PET-OMat-S+D3(BJ) (machine-learned potential) run on HgCd4STe4 (I-4) finished: volume = 32.6 Å³/atom
PET-OMat-S (machine-learned potential) run on cubic BaSnO3 (Pm-3m) finished: volume = 14.7 Å³/atom; vs experimental value: volume 13.87 Å³/atom (diffraction)
GGA-PBEsol run on tetragonal ordered Ta2.5Nb0.5In (I4/mmm, tetragonal) finished: volume = 18.4 Å³/atom
r²SCAN run on SrAgAl6 (P4/mmm) finished: volume = 20.7 Å³/atom
GGA-PBEsol run on orthorhombic Ni2Co2Pt4Mn (Immm, orthorhombic) finished: volume = 12.9 Å³/atom
EAM (force field) run on δ-Pd2Al3 (P-3m1) finished: volume = 17.7 Å³/atom
MACE-MPA-0 (machine-learned potential) run on monoclinic Rh8IrRuV2 (C2/m, monoclinic) finished: volume = 14.0 Å³/atom
GGA-PBEsol run on triclinic Al4B4P2Sb5As (P1, triclinic) (remark: doubtful: it relaxed to a cell whose proportions differ from the given one's by over 8%) finished: volume = 20.2 Å³/atom
GGA-PBEsol run on orthorhombic ZnSrO2 (Pnma, orthorhombic) finished: volume = 13.5 Å³/atom; vs experimental value: volume 13.90 Å³/atom (diffraction)
GGA-PBEsol run on triclinic Ga3In3P2Sb3As (P1, triclinic) finished: volume = 27.3 Å³/atom
HISS run on Ir2Rh3NiPt (P-1) finished: volume = 13.4 Å³/atom
rVV10 run on NbTi2Se6 (C2/m) finished: volume = 23.2 Å³/atom
WC run on orthorhombic ZnCaSe2 (Cmmm, orthorhombic) finished: volume = 30.0 Å³/atom
HSEsol run on orthorhombic MoP (Pnma, orthorhombic) finished: volume = 13.9 Å³/atom; vs experimental value: MoP (P-6m2): volume 14.35 Å³/atom (diffraction)
GGA-PBEsol run on SrB2SnS6 (P-1) finished: volume = 22.2 Å³/atom
SevenNet-l3i5 (machine-learned potential) run on Cr5Ir (P4/mmm) finished: volume = 12.3 Å³/atom
EAM (force field) run on tetragonal Ni3Zr5 (P-4m2, tetragonal) finished: volume = 18.2 Å³/atom
HSE run on orthorhombic Cu2AgAsS4 (Pmn21, orthorhombic) finished: volume = 19.8 Å³/atom
r²SCAN run on monoclinic ordered In0.2Al0.8As0.2Sb0.2P0.6 (Cm, monoclinic) finished: volume = 23.5 Å³/atom
GGA-PBEsol run on orthorhombic ordered Ba0.5Sr1.5NiO4 (Amm2, orthorhombic) finished: volume = 12.9 Å³/atom
r2SCAN+D3(BJ)-ATM run on orthorhombic InBaSb (Pnma, orthorhombic) finished: volume = 36.5 Å³/atom
r²SCAN run on monoclinic NiRhV4Ta2 (Pm, monoclinic) finished: volume = 14.2 Å³/atom
LDA run on hexagonal SnV (P6/mmm, hexagonal) finished: volume = 19.0 Å³/atom
GGA-PBEsol run on trigonal Al2TiSr2BaO9 (P-3m1, trigonal) finished: volume = 11.5 Å³/atom